## CsBi4Te6 (C2/m)
HSEsol results
mean atomic volume: 36.1 Å^3/atom
measured: volume 36.49 Å³/atom (293 K, diffraction)